Relaxed structures from a DFT study of Li on Ti's site in Pb2ZrTiO6 (R3m)

They can include metastable forms and reference structures, such as a clean host or a free molecule. Learned potentials proposed many of the starting structures, and made any amorphous part.

A periodic cell (36 O, 12 Pb, 6 Ti and 6 Zr atoms), relaxed in DD-RSH-CAM with forces of up to 0.13 eV/Å left:
60
Lattice="5.7339 -6.621 -4.7477 -2.867 8.2762 -4.7477 5.7339 6.621 4.7477" pbc="T T T"
O 4.186 2.434 -7.614
Ti 2.924 1.657 -6.231
O 5.756 -1.661 -5.32
O 4.272 0.853 -5.301
O 2.812 3.314 -5.331
O 1.411 5.804 -5.329
O 4.301 5.809 -5.322
O 7.147 5.812 -5.331
Pb 2.885 -1.659 -4.717
Pb 0.112 3.308 -4.731
Pb 5.857 3.294 -4.732
Pb 2.812 8.295 -4.717
Zr 5.744 0.011 -3.861
Zr 2.934 4.963 -3.858
Zr 8.67 4.966 -3.857
O 4.226 -0.877 -2.876
O 7.266 -0.859 -2.885
O 5.774 1.766 -2.888
O 1.364 4.099 -2.89
O 4.381 4.06 -2.861
O 7.084 4.136 -2.891
O 2.785 6.714 -2.876
O 8.514 6.721 -2.869
O 1.461 9.033 -2.895
O 4.178 9.059 -2.862
O 7.217 9.06 -2.892
Pb 5.68 -3.303 -2.384
Pb 2.89 1.706 -2.383
Pb 8.634 1.664 -2.382
Pb 5.938 6.57 -2.422
Pb 0.196 6.654 -2.416
Ti 2.868 -1.629 -1.478
Ti 8.594 -1.647 -1.481
Ti 0.001 3.329 -1.48
Ti 5.739 3.311 -1.483
Ti 2.932 8.291 -1.477
O 2.874 0 -0.585
O 8.607 0.002 -0.582
O 1.438 2.483 -0.591
O 4.326 2.471 -0.571
O 7.17 2.498 -0.585
O 10.056 2.48 -0.569
O 5.754 4.959 -0.591
O 1.424 7.465 -0.586
O 7.161 7.457 -0.587
O 2.807 9.933 -0.568
O 4.294 12.422 -0.58
O 4.257 7.467 -0.541
Pb 11.424 0.037 0.02
Pb 2.881 5.008 0.034
Zr 2.837 1.671 0.895
Zr 8.569 1.656 0.897
Zr 5.756 6.631 0.876
O 2.868 3.415 1.871
O 8.616 3.411 1.863
O 4.239 5.74 1.866
O 7.246 5.725 1.865
O 5.762 8.372 1.858
O 4.39 10.696 1.889
Pb 5.711 3.387 2.357
